We ran r2SCAN0 on RbKBr2 (Fm-3m) and found that its magnetic moment per atom is 0.00 μB per atom.
When KSrGdWO6 (F-43m) is calculated with r²SCAN, the magnetic moment per atom is 0.70 μB per atom.
When Y2Ti2O5S2 (I4/mmm) is calculated with r²SCAN, the magnetic moment per atom is 0.00 μB per atom.
We ran PBE on SrRh4Sn2 (I4/mcm) and found that its magnetic moment per atom is 0.00 μB per atom.
We ran r²SCAN on EuBe2Ge2 (P4/nmm) and found that its magnetic moment per atom is 1.36 μB per atom.
We ran r²SCAN on B2 IrAl and found that its magnetic moment per atom is 0.00 μB per atom.
We ran PBE on Sm3Rh (Pnma) (remark: 4f moments left out) and found that its magnetic moment per atom is 0.00 μB per atom.
We ran r²SCAN on Li3InO3 (P-31c) and found that its magnetic moment per atom is 0.00 μB per atom.
We ran PBE on Li6CoAl3 (P4/mmm) and found that its magnetic moment per atom is 0.00 μB per atom.
When Li2FeGeO4 (Pmn21) is calculated with r2SCAN+U, the magnetic moment per atom is 0.00 μB per atom.
We ran r2SCAN+rVV10 on Ta3WTe2 (P4mm) and found that its magnetic moment per atom is 0.00 μB per atom.
When KNa3HgTe3 (Pmm2) is calculated with r²SCAN, the magnetic moment per atom is 0.00 μB per atom.
We ran r²SCAN on Sc2FeSi2 (C2/m) and found that its magnetic moment per atom is 0.00 μB per atom.
We ran r²SCAN on Y2NbSiN5 (Ima2) and found that its magnetic moment per atom is 0.00 μB per atom.
When Lu12Re3Ru4 (P-6) is calculated with r²SCAN, the magnetic moment per atom is 0.00 μB per atom.
We ran r2SCAN+rVV10 on ThZr5Cd2 (P4/mmm) and found that its magnetic moment per atom is 0.00 μB per atom.
When ScTi2ZnAl6 (Cmmm) is calculated with r²SCAN, the magnetic moment per atom is 0.00 μB per atom.
We ran r2SCAN+U on Fe3CrO6 (R3) and found that its magnetic moment per atom is 0.00 μB per atom.
We ran r²SCAN on CaFeNiAs2 (I-4m2) and found that its magnetic moment per atom is 0.00 μB per atom. In the lab, CaFeNiAs2 (alloy, I4/mmm) shows a saturation moment per atom of 0.04 μB (1.8 K, SQUID magnetization isotherm).
We ran r²SCAN on half-Heusler HfRhAs and found that its magnetic moment per atom is 0.00 μB per atom.
When NaMn2HO2 (Imm2) is calculated with r²SCAN, the magnetic moment per atom is 0.00 μB per atom.
We ran r2SCAN+rVV10 on GeTeSe (I212121) and found that its magnetic moment per atom is 0.00 μB per atom.
When ScPaF8 (P-42c) is calculated with r²SCAN, the magnetic moment per atom is 0.00 μB per atom.
We ran r2SCAN+rVV10 on WOF3 (Immm) and found that its magnetic moment per atom is 0.13 μB per atom.